Simulation summary

Calculations on Mg2 Na4 S3 Se1 (space group P1, No. 1) with HSE06@PBE yield a calculated band-gap energy of 3.51 eV.
Calculations on Hf5 N6 Nb1 (space group C2/m, No. 12) with DFT-PBEsol yield a ΔE_f of -1.87 eV/atom.
Calculations on Bi2 O6 Sc1 Ti1 (space group R3, No. 146) with DFT-PBE yield a ΔE_f of -2.16 eV/atom.
With DFT-PBE, we obtain for a two-dimensional (2D) nanosheet of tin monoxide (-0.5% equibiaxial in-plane strain) (remark: doubtful: the differences between the cells may be largely numerical noise or rounding) a lowest zone-center optical phonon frequency (negative if imaginary) of 86.95 cm^-1.
Calculations on cubic perovskite cesium calcium bromide (space group Pm-3m, No. 221) (pressurized to 1.5 GPa) with DFT-r2SCAN yield a melting point of 1333 K. Experimentally, CsCaBr3 (Pm-3m) at ambient pressure has a melting point of 1096 K (differential thermal analysis).
With PET-OMAD-S (machine-learned potential), we obtain for Zn3CdS2SeTe (space group Cm) (+1.5% biaxial strain in the (001) plane) an E_strained − E_unstrained of 3.143 meV atom⁻¹ and a direction-averaged in-plane stress σ_ip (positive for tension) of 1.443 GPa.
With DFT-PBEsol, we obtain for Co1 Ir1 O6 Sr3 (space group R-3c, No. 167) (biaxially strained by +3% in the (0001) plane) an a of 9.837 angstrom, a c lattice constant of 10.82 angstrom, a crystal density of 6.699 g/cm^3, an average nearest-neighbor distance ⟨d_NN⟩ of 2.165 angstrom, a minimum distance from O to its nearest neighbors of 2.030 angstrom and a maximum first-shell bond length around oxygen of 2.149 angstrom. As measured, unstrained Co1 Ir1 O6 Sr3 (R-3c) has a = 9.598, c = 11.138 Å (4 K, neutron powder diffraction).
Calculations on lead zirconate (space group P4mm, No. 99) (biaxially strained by +0.75% in the (001) plane) with DFT (LDA) yield an E_strained − E_unstrained of 1.150 meV atom⁻¹ and a direction-averaged in-plane stress σ_ip (positive for tension) of 1.793 GPa.
With DFT-PBEsol, we obtain for Cd1 Mn1 Se2 (space group R3m, No. 160) (remark: not the ground state) a ΔE_f of -0.38 eV/atom.
With SevenNet-0 (machine-learned potential), we obtain for Br1 Cl1 Na6 O2 (space group P4/mmm, No. 123) a volume of 19.1 Å3/atom.
Calculations on Ba1 Nb2 O6 Sr1 (space group P4/mmm, No. 123) with DFT-PBEsol yield an a of 4.050 angstrom, a c lattice constant of 8.097 angstrom, a crystal density of 6.335 g/cm^3, an average nearest-neighbor distance ⟨d_NN⟩ of 2.183 angstrom, a minimum distance from Nb to its nearest neighbors of 1.994 angstrom and a maximum first-shell bond length around niobium of 2.054 angstrom.
With optB88-vdW, we obtain for O8 Ti1 Zr3 (space group Amm2, No. 38) (-1% strain applied along the [100] axis) (remark: doubtful) a hole effective mass (harmonic mean over directions) of 1.788 m_e.